r²SCAN+rVV10 gives Zn5Te4S (P3m1) a mean atomic volume of 26.3 Å3/atom. DFT (r2SCAN) gives defect chalcopyrite zinc gallium selenide a mean atomic volume of 24.2 Å3/atom. r²SCAN+rVV10 predicts that calcite-type magnesium carbonate has a mean atomic volume of 9.2 Å3/atom. As measured, it has a volume of 9.32 Å³/atom (diffraction). DFT (r2SCAN) gives Na<sub>2</sub>Bi<sub>4</sub>O<sub>7</sub> (C2/c) a mean atomic volume of 19.2 Å3/atom.